Computed values

r²SCAN gives Ba2Pd3Ge5 (Ibam) a number of 4p electrons per germanium atom in filled states of 2.9 and a DOS-weighted average of E − E_F over occupied Ge 4p states of -2.96 eV.
r²SCAN gives AlBa4Ga4 (P42/n) a mean Bader atomic volume of barium of 37.0 Å3, a mean Bader atomic volume of gallium of 35.1 Å3 and a mean Bader atomic volume of aluminum of 18.6 Å3.
r2SCAN+rVV10 predicts that BaPV (P4/nmm) has an absorption cross section per unit volume of a small sphere in water from 400 to 700 nm of 20 μm²/μm³ and an absorption cross section per unit volume of a small sphere in water from 700 to 1350 nm of 8.3 μm²/μm³.
r²SCAN gives Al8LaSr3 (R3m) an ε_2 at 3 eV excluding the intraband (Drude) term of 13 and an ε_2 at 5 eV excluding the intraband (Drude) term of 5.8.
r2SCAN+rVV10 shifted to the HSE06 gap predicts that RbAgZnCl4 (P21/m) has a direct optical absorption onset E_onset at 1 μm⁻¹ of 5.06 eV, a calculated absorption threshold measured from the band-gap energy of 0.50 eV, a direct optical absorption onset E_onset at 10 μm⁻¹ of 6.24 eV, an α at 589 nm (direct transitions only) of 0.00 per μm and an ideal PCE at 0.5 μm absorber thickness (direct transitions only) of 0.0 %.
r²SCAN gives C14 Mg2Sr (P63/mmc) an average volume per atom of 31.4 Å3/atom. Experimentally, Mg2Sr (P63/mmc) has a volume of 31.40 Å³/atom (diffraction).
HSE06 gives U(HPO3)2 (P-3m1) a calculated smallest direct band-gap energy E_g,dir of 3.46 eV.
r²SCAN predicts that Ni5RhPt4 (P4/mmm) has a saturation magnetization of 0.63 T and a P(E_F) of -59 %.
r²SCAN gives Co2TiGa (P4/mmm) a ħω_p (intraband, unscreened) of 3.55 eV, an energy of the lowest plasmon mode of 16.76 eV, a solar energy absorption of an opaque layer of 49 %, a VLT (10 nm film) of 14 %, a width of the hyperbolic region of 0.00 eV and a mean imaginary dielectric constant ε₂ due to interband transitions at wavelengths of 800 to 2500 nm of 14.
r²SCAN gives Al3B2Ru4 (P4/mmm) a ruthenium 4d density of states at the Fermi energy per eV per ruthenium atom of 0.42, an aluminum 3p density of states at the Fermi energy per eV per aluminum atom of 0.068 and a boron 2p density of states at the Fermi energy per eV per boron atom of 0.11.
r²SCAN predicts that NSb2Ti6 (P-3m1) has a titanium 3d density of states at the Fermi energy per eV per titanium atom of 1.23, an antimony 5s density of states at the Fermi energy per eV per antimony atom of 0.022, an antimony 5p density of states at the Fermi energy per eV per antimony atom of 0.16 and a nitrogen 2p density of states at the Fermi energy per eV per nitrogen atom of 0.11.
r²SCAN predicts that C2La2Mo (Pnma) has a lanthanum 5d density of states at the Fermi energy per eV per lanthanum atom of 0.52, a lanthanum 4f density of states at the Fermi energy per eV per lanthanum atom of 0.071, a molybdenum 4d density of states at the Fermi energy per eV per molybdenum atom of 0.89 and a carbon 2p density of states at the Fermi energy per eV per carbon atom of 0.13.
r²SCAN gives CuFeZr2 (P4/mmm) an ε_2 at 0.5 eV excluding the intraband (Drude) term of 83, an ε_2 at 0.75 eV excluding the intraband (Drude) term of 64, an ε_2 at 1 eV excluding the intraband (Drude) term of 33, an ε_2 at 1.25 eV excluding the intraband (Drude) term of 26, an ε_2 at 1.5 eV excluding the intraband (Drude) term of 18 and an ε_2 at 2 eV excluding the intraband (Drude) term of 15.
r2SCAN+rVV10 predicts that C12H8Cl2N2Pb (C2/c) has a hydrostatic pressure coefficient of the energy gap of -98.3 meV/GPa, a calculated change in band gap per unit volumetric strain of 1.11 eV, a calculated dE_g^dir/d ln V of 1.11 eV and a hydrostatic bulk modulus of 11.3 GPa.
r2SCAN+rVV10 predicts that C17H14N2O3 (P-1) has a density of states effective mass for electrons of 4.9 m_e, an effective density of states in the conduction band at 300 K of 2.8e+20 cm^-3, a CB1–CB2 separation of 0.15 eV, a m_h of 7.8 m_e, a hole DOS effective mass of 8.7 m_e and a valence band effective density of states N_v at 300 K of 6.4e+20 cm^-3.
r²SCAN predicts that FeB-type PtY (Pnma) has a ħω_p (intraband, unscreened) of 3.87 eV, a minimum Drude plasma frequency over polarization directions of 3.13 eV, an energy of the lowest plasmon mode of 12.60 eV, a solar energy absorption of an opaque layer of 45 %, a VLT (10 nm film) of 33 % and a width of the hyperbolic region of 0.00 eV.
r²SCAN gives HfNbSb (Pmmn) a mean imaginary dielectric constant ε₂ due to interband transitions at wavelengths of 800 to 2500 nm of 39.
r²SCAN predicts that BaIrNiP2 (I-4m2) has a ħω_p (intraband, unscreened) of 4.46 eV, a minimum Drude plasma frequency over polarization directions of 3.08 eV, an energy of the lowest plasmon mode of 13.49 eV, a plasmonic figure of merit −ε′/ε″ at 633 nm of 0.15, a solar energy absorption of an opaque layer of 49 % and a VLT (10 nm film) of 53 %.
r2SCAN+rVV10 predicts that La4PNTe2 (P2/m) has a ħω_p (intraband, unscreened) of 2.51 eV, a minimum Drude plasma frequency over polarization directions of 1.60 eV, an energy of the lowest plasmon mode of 14.11 eV, a solar energy absorption of an opaque layer of 67 %, a VLT (10 nm film) of 61 % and a width of the hyperbolic region of 0.03 eV.
HSE06 predicts that Mn5O8V (C2/m) has a calculated energy band gap of 2.48 eV.
r²SCAN gives ordered Ta1.5Nb0.5Mo (P4/mmm) an elastic tensor component C11 of 334 GPa, an elastic tensor component C12 of 166 GPa, an elastic tensor component C13 of 162 GPa, an elastic tensor component C33 of 308 GPa, an elastic tensor component C44 of 45.9 GPa and an elastic tensor component C66 of 42.5 GPa.
r²SCAN gives Cu2Zn (I41/amd) a g(E_F) of 0.28 per eV per atom.
r²SCAN predicts that AsS3Y4 (Pm-3m) has an ε_1 at 633 nm of -3.3 and an imaginary relative permittivity (2nk) at 633 nm of 1.5.
r2SCAN+rVV10 gives Tl2HgGeSe4 (I-42m) an electron mass m* in the basal (ab) plane of 0.28 m_e and an electron effective mass m_e* along the c direction of 0.25 m_e.
r2SCAN+rVV10 shifted to the HSE06 gap predicts that C12H8AgF6N6P (P-1) has a zero-frequency electronic refractive index of 1.91, an electronic part of the relative permittivity (ε_el) of 3.66, a zero-frequency electronic birefringence Δn(0) of 0.762, a birefringence Δn at 589 nm of 1.230, a direct optical absorption onset E_onset at 1 μm⁻¹ of 1.62 eV and a calculated absorption threshold measured from the band-gap energy of 0.02 eV.
r²SCAN gives Ca2SiS4 (P21) an elastic tensor component C11 of 87.1 GPa, an elastic tensor component C12 of 23.5 GPa, an elastic tensor component C13 of 28.5 GPa, an elastic tensor component C22 of 75.7 GPa, an elastic tensor component C23 of 20.9 GPa and an elastic tensor component C33 of 82.1 GPa.
r2SCAN+rVV10 predicts that C15H18N2O4S (P-1) has a mean Bader atomic volume of carbon of 8.4 Å3, a mean Bader atomic volume of hydrogen of 6.4 Å3, a mean Bader atomic volume of oxygen of 15.8 Å3, a mean Bader atomic volume of nitrogen of 14.0 Å3 and a mean Bader atomic volume of sulfur of 25.5 Å3.
r²SCAN predicts that Ag3MnO8Pd3 (C2/m) has a compression modulus of 90 GPa.
r²SCAN gives CaP3Ru4 (P4/mmm) a mean imaginary dielectric constant ε₂ due to interband transitions at wavelengths of 800 to 2500 nm of 34.
r2SCAN+rVV10 gives ordered BaI1.5Br0.5 (C2/m) an average electron effective mass of 1.30 m_e.
r2SCAN+rVV10 predicts that Cl7FrHg3 (C2/m) has a d_NN(Hg–Cl) of 2.33 Å and a d_NN(Fr–Cl) of 3.35 Å.
r2SCAN+rVV10 gives Br2I2PdRb2 (Pmm2) an electron mass parallel to the b-axis of 0.49 m_e, an electron effective mass m_e* along the c direction of 0.54 m_e and an electron effective mass along [100] of 6.2 m_e.